NbLu2LiO6 in P21/c, No. 14 was studied in HSE06, where its cell volume per atom equals 11.7 Å^3/atom.
SrNaP in P-62m, No. 189 was studied in r²SCAN, where its cell volume per atom equals 25.3 Å^3/atom.
SiNH6I in Pmn21, No. 31 was studied in r²SCAN+D4, where its cell volume per atom equals 13.9 Å^3/atom.
Within r²SCAN+rVV10, PdTl3Br5 in Immm, No. 71 is found to have a cell volume per atom of 32.3 Å^3/atom. Experiment gives PdTl3Br5 (Pbca) a volume of 31.60 Å³/atom (293 K, diffraction).
MnSiTeO6 in P-31c, No. 163 was studied in r²SCAN+U+rVV10, where its cell volume per atom equals 10.7 Å^3/atom.
Within r²SCAN+rVV10, KCs4Br5 in R-3m, No. 166 is found to have a cell volume per atom of 37.3 Å^3/atom.
As5S6Cl7 in P1, No. 1 was studied in r²SCAN+D4, where its cell volume per atom equals 28.2 Å^3/atom.
Within GGA-PBE, Cu3AsS4 in Pmn21 is found to have a cell volume per atom of 18.7 Å^3/atom. Experimentally, Cu3AsS4 (Pmn21) has a volume of 18.37 Å³/atom (diffraction).
Within r²SCAN+U, Cs2CoFeO6 in Pm is found to have a cell volume per atom of 20.4 Å^3/atom.
inverse spinel Cd2SnO4 in Imma was studied in r²SCAN, where its cell volume per atom equals 14.0 Å^3/atom. As measured, Cd2SnO4 (Pbam) has a volume of 12.51 Å³/atom (diffraction).
zircon-type holmium chromate was studied in r²SCAN+U, where its cell volume per atom equals 12.9 Å^3/atom. In the lab, HoCrO4 (I41/amd) shows a volume of 13.21 Å³/atom (diffraction).
Within r²SCAN+rVV10, Na2Mn2P3O9N in P213 is found to have a cell volume per atom of 12.2 Å^3/atom.
Cr2Mn2CoO8 in Imm2, No. 44 was studied in r²SCAN, where its cell volume per atom equals 10.7 Å^3/atom.
Within r²SCAN+rVV10, HgTlCsF6 in P312, No. 149 is found to have a cell volume per atom of 21.6 Å^3/atom.
Within HSE06, YSbO4 in P2/c is found to have a cell volume per atom of 12.7 Å^3/atom.
IrRu4Mg2Si3 in R-3m, No. 166 was studied in r²SCAN, where its cell volume per atom equals 13.2 Å^3/atom.
Within r²SCAN, ReTa3S6 in P63/mcm, No. 193 is found to have a cell volume per atom of 17.2 Å^3/atom.
CsScSnSe3 in Cmcm was studied in r²SCAN+rVV10, where its cell volume per atom equals 33.8 Å^3/atom.
alpha-gadolinium sesquisulfide was studied in HSE06, where its cell volume per atom equals 22.2 Å^3/atom. In the lab, it shows a volume of 22.06 Å³/atom (293 K, diffraction).
Within r²SCAN, Co3W2Nb2 in P6/mmm, No. 191 is found to have a cell volume per atom of 14.2 Å^3/atom.
Within r²SCAN+D4, Si2H6O2 in P1, No. 1 is found to have a cell volume per atom of 11.6 Å^3/atom.
Within r²SCAN+rVV10, CuLa2RbS6 in Imm2, No. 44 is found to have a cell volume per atom of 25.1 Å^3/atom.
Within r²SCAN+U, PdNiFr2F6 in P4/mmm, No. 123 is found to have a cell volume per atom of 16.2 Å^3/atom.
Ca4Rb3Cs5Cl16 in Pmc21, No. 26 was studied in r²SCAN+rVV10, where its cell volume per atom equals 34.3 Å^3/atom.